DFT results

Cr5Se8 (No. 164), 2 GPa
functional: DFT (PBE)
magnetization M: 1.01 μ_B/atom

SbGaP2 (No. 156), 6 GPa
functional: MACE-MPA-0 (machine-learned potential)
atomic volume: 22.7 Å3/atom

rutile TiO2 (No. 136), +2% axial strain in the [100] direction
functional: DFT (PBEsol)
computed minimum direct band gap: 1.888 eV
measured: unstrained TiO2 (rutile, P42/mnm): smallest direct gap 3.2 eV

ZrSiO4 (P-421m)
functional: rigid-ion Morse (force field)
atomic volume: 10.5 Å3/atom
measured: ZrSiO4 (I41/amd): volume 10.90 Å³/atom (diffraction)

InGa4AlN6 (P3m1)
functional: MACE-MPA-0 (machine-learned potential)
K_0: 155 GPa

AlGa2Sb3Te9, nanosheet
functional: DFT (LDA)
computed energy band gap: 0.00 eV

awaruite (Ni3Fe)
functional: DFT (PBE)
magnetization M: 1.18 μ_B/atom
measured: saturation moment per atom 1.183 μB (magnetic induction)

InBi (No. 194)
functional: WC
atomic volume: 30.5 Å3/atom
measured: InBi (P4/nmm): volume 29.88 Å³/atom (diffraction)